First-principles data

| Formula | Symmetry | System | Method | Remark | Result | measured |
|---|---|---|---|---|---|---|
| tetragonal CuHf3Ir2 | P4/mmm | - | r2SCAN meta-GGA | - | volume per atom 17.2 Å³/atom | - |
| tetragonal AlFe6Ge | P4/mmm | - | BEEF-vdW | - | magnetic moment per atom 1.69 μB per atom | - |
| trigonal BaIInO6 | P312 | - | GAM | doubtful | hole effective mass (harmonic mean over directions) 5.425 m_0 | - |
| tetragonal MgO3Zn2 | I-4m2 | +2% biaxial strain in the (001) plane | rigid-ion Morse (force field) | - | strain-induced change in total energy 1.846 meV/atom; mean biaxial stress (tension positive) 1.173 GPa | - |
| MgGeP2 | I-42d | +2.4% uniaxial strain along [001] | DFT (PBEsol) | - | strain-induced change in total energy 1.506 meV/atom; σ (uniaxial, tension positive) 0.956 GPa | - |
| SrB2C2 | I4/mcm | - | r2SCAN meta-GGA | - | formation enthalpy -0.42 eV per atom | - |
| tetragonal CaCsH4K | I4mm | - | PBEsol+D3(BJ) | - | volume per atom 19.7 Å³/atom | - |
| orthorhombic AgInSnTi | Pmmm | - | vdW-DF-cx | - | volume per atom 19.2 Å³/atom | - |
| orthorhombic tin(IV) sulfide | Pbcn | - | MACE-MPA-0 (machine-learned potential) | - | softest optical mode frequency at q = 0 (negative if unstable) 38.89 cm⁻¹ | - |
| rhombohedral Al3As2In4Sb5 | R3m | +3% uniaxial strain along [0001] | r2SCAN meta-GGA | - | a-axis lattice constant 4.398 Å; unit cell dimension c 78.39 Å; D_calc 4.928 g/cm^3; average nearest-neighbor distance ⟨dNN⟩ 2.689 Å; shortest As–neighbor distance in the first coordination shell 2.508 Å; distance from As to its farthest first-shell neighbor 2.694 Å | - |
| CO2 | Pa-3 | at 2 GPa | DFT-LDA | - | volume per atom 11.0 Å³/atom | CO2 (Pa-3) at ambient pressure: volume 14.82 Å³/atom (150 K, diffraction) |
| Ba2SrCu3O6 | C2/m | - | PET-OMAD-S (machine-learned potential) | - | softest optical mode frequency at q = 0 (negative if unstable) 101.4 cm⁻¹ | - |